{"formula": "MgAu₂Al intermetallic", "sg": "P4/mmm, no. 123", "xc": "DFT (LDA)", "remark": "without LO-TO splitting", "highest Γ-point phonon frequency [cm⁻¹]": 275}
{"formula": "Ba4N2HBr", "sg": "R-3m", "case": "+1.5% biaxial strain in the (0001) plane", "xc": "DFT (PBEsol)", "remark": "without LO-TO splitting", "highest Γ-point phonon frequency [cm⁻¹]": 700}
{"formula": "β-BeO", "xc": "LDA+U", "remark": "without LO-TO splitting", "highest Γ-point phonon frequency [cm⁻¹]": 989, "observed": "BeO (bromellite, P63mc): highest zone-centre phonon 1097 cm⁻¹ (Raman)"}
{"formula": "WPt₃ intermetallic", "sg": "I4/mmm, no. 139", "case": "P = 5 GPa", "xc": "hybrid DFT (HSE06)", "remark": "without LO-TO splitting", "highest Γ-point phonon frequency [cm⁻¹]": 193}
{"formula": "barium tantalum phosphide (BaTaP₂)", "sg": "R3̄m, no. 166", "xc": "DFT (PBEsol)", "remark": "without LO-TO splitting", "highest Γ-point phonon frequency [cm⁻¹]": 356}
{"formula": "mercury lead sulfide (HgPbS₂)", "sg": "P4̄m2, no. 115", "case": "P = 1.5 GPa", "xc": "DFT (PBEsol)", "remark": "without LO-TO splitting", "highest Γ-point phonon frequency [cm⁻¹]": 262}
{"formula": "AgCu₇ intermetallic", "sg": "Fm3̄m, no. 225", "xc": "GFN1-xTB (tight binding)", "remark": "without LO-TO splitting", "highest Γ-point phonon frequency [cm⁻¹]": 184}
{"formula": "YTaAl intermetallic", "sg": "P4/nmm, no. 129", "xc": "hybrid DFT (HSE06)", "remark": "without LO-TO splitting", "highest Γ-point phonon frequency [cm⁻¹]": 300}
{"formula": "CaCdSi2N4", "sg": "I-4", "xc": "DFT (PBEsol)", "remark": "without LO-TO splitting", "highest Γ-point phonon frequency [cm⁻¹]": 905}
{"formula": "ScAgIn₂ intermetallic", "sg": "Fm3̄m, no. 225", "xc": "DFT (LDA)", "remark": "without LO-TO splitting", "highest Γ-point phonon frequency [cm⁻¹]": 200}
{"formula": "Mo₂Ru₃Ni intermetallic", "sg": "P6̄m2, no. 187", "xc": "DFT (PBEsol)", "remark": "without LO-TO splitting", "highest Γ-point phonon frequency [cm⁻¹]": 255}
{"formula": "barium tantalum oxide (Ba₃Ta₂O₈)", "sg": "R3̄m, no. 166", "xc": "DFT (PBEsol)", "remark": "without LO-TO splitting", "highest Γ-point phonon frequency [cm⁻¹]": 868}
{"formula": "gallium aluminum nitride (GaAlN₂)", "sg": "Pmm2, no. 25", "xc": "DFT (PBEsol)", "remark": "without LO-TO splitting", "highest Γ-point phonon frequency [cm⁻¹]": 770}
{"formula": "indium zinc tin nitride (In₂ZnSnN₄)", "sg": "Pm, no. 6", "xc": "MACE-MPA-0 (machine-learned potential)", "remark": "without LO-TO splitting", "highest Γ-point phonon frequency [cm⁻¹]": 593}
{"formula": "BiGaSe₂Te", "sg": "P2₁/m, no. 11", "case": "P = 3 GPa", "xc": "rVV10", "remark": "without LO-TO splitting", "highest Γ-point phonon frequency [cm⁻¹]": 217}
{"formula": "Al₇P₄Sb₃", "sg": "R3m, no. 160", "xc": "PET-OMAD-S (machine-learned potential)", "remark": "without LO-TO splitting", "highest Γ-point phonon frequency [cm⁻¹]": 433}
{"formula": "ZnTlAs3O6", "sg": "R3", "xc": "HSE03", "remark": "without LO-TO splitting", "highest Γ-point phonon frequency [cm⁻¹]": 827}
{"formula": "Si2Ge3C", "sg": "Imm2", "case": "+1% biaxial strain in the (001) plane", "xc": "DFT (PBEsol)", "remark": "without LO-TO splitting", "highest Γ-point phonon frequency [cm⁻¹]": 637}
{"formula": "Cd₆SeTe₅", "sg": "Cm, no. 8", "xc": "DFT (PBEsol)", "remark": "without LO-TO splitting", "highest Γ-point phonon frequency [cm⁻¹]": 175}
{"formula": "hafnium sulfide (HfS₂)", "sg": "Pca2₁, no. 29", "xc": "hybrid DFT (HSE06)", "remark": "without LO-TO splitting", "highest Γ-point phonon frequency [cm⁻¹]": 385, "observed": "HfS2 (P-3m1): highest zone-centre phonon 338 cm⁻¹ (Raman at room temperature)"}
{"formula": "Ba2IrO4", "sg": "I4/mmm", "case": "-1.5% uniaxial strain along [110], other dimensions held", "xc": "DFT (PBEsol)", "remark": "without LO-TO splitting", "highest Γ-point phonon frequency [cm⁻¹]": 630}
{"formula": "calcium zinc sulfide (CaZn₄S₅)", "sg": "I4̄m2, no. 119", "case": "at the lattice parameters of CaZn₄Se₅", "xc": "DFT (r2SCAN)", "remark": "without LO-TO splitting", "highest Γ-point phonon frequency [cm⁻¹]": 311}
{"formula": "TaZn₂Al intermetallic", "sg": "P4/mmm, no. 123", "xc": "hybrid DFT (HSE06)", "remark": "without LO-TO splitting", "highest Γ-point phonon frequency [cm⁻¹]": 321}
{"formula": "PbSeTeZn", "sg": "R3m, no. 160", "xc": "DFT (PBEsol)", "remark": "without LO-TO splitting", "highest Γ-point phonon frequency [cm⁻¹]": 197}
{"formula": "Mg₆AuZn intermetallic", "sg": "I4/mmm, no. 139", "xc": "PET-OMat-S (machine-learned potential)", "remark": "without LO-TO splitting", "highest Γ-point phonon frequency [cm⁻¹]": 235}
{"formula": "CsH₂I", "sg": "Pmmn, no. 59", "case": "(001)-plane biaxial strain: +0.8%", "xc": "DFT (r2SCAN)", "remark": "without LO-TO splitting", "highest Γ-point phonon frequency [cm⁻¹]": 4344}
{"formula": "rubidium potassium thallium chloride (Rb₂KTlCl₄)", "sg": "P2/m, no. 10", "xc": "PET-OMat-S (machine-learned potential)", "remark": "without LO-TO splitting", "highest Γ-point phonon frequency [cm⁻¹]": 145}
{"formula": "hafnium zirconium tin selenide (HfZrSnSe₆)", "sg": "P312, no. 149", "xc": "optB88-vdW", "remark": "without LO-TO splitting", "highest Γ-point phonon frequency [cm⁻¹]": 225}
{"formula": "Au₂CdS₄Si", "sg": "Pmn2₁, no. 31", "case": "at the lattice parameters of Au₂ZnSiS₄", "xc": "DFT (PBEsol)", "remark": "without LO-TO splitting", "highest Γ-point phonon frequency [cm⁻¹]": 523}
{"formula": "VPt₂Ag intermetallic", "sg": "P4/mmm, no. 123", "xc": "PET-OMat-S (machine-learned potential)", "remark": "without LO-TO splitting", "highest Γ-point phonon frequency [cm⁻¹]": 274}
{"formula": "wurtzite SeZn", "case": "-4.5% biaxial strain in (101̄0), no Poisson relaxation", "xc": "DFT (PBEsol)", "remark": "without LO-TO splitting", "highest Γ-point phonon frequency [cm⁻¹]": 257, "observed": "unstrained SeZn (zincblende, F-43m): highest zone-centre phonon 207 cm⁻¹ (Raman scattering)"}
{"formula": "ZrVSn", "sg": "P4/nmm", "xc": "DFT (LDA)", "remark": "without LO-TO splitting", "highest Γ-point phonon frequency [cm⁻¹]": 303}